Formula	Space group	Functional	a [Å]	Lattice parameter c [Å]	experiment
tetragonal NdRu2Si2	I4/mmm	DFT (PBEsol)	4.165	9.621	a = 4.18, c = 9.731 Å (diffraction)